Calculated properties

GFN1-xTB (tight binding) run on hexagonal SiSn (space group P63mc, no. 186) finished: atomic volume = 27.5 Å^3/atom
MACE-MPA-0 (machine-learned potential) run on NiAs-type platinum monobismuthide (space group P63/mmc, no. 194) finished: elastic stiffness constant C44 = 29.57 GPa, Hill-averaged Poisson ratio = 0.377, polycrystalline longitudinal sound velocity = 3.111 km s⁻¹, polycrystalline transverse sound velocity = 1.383 km s⁻¹, Debye temperature from elastic wave velocities = 161.9 K [measured: Debye temperature = 158 K (from the low-temperature heat capacity, on a single crystal)]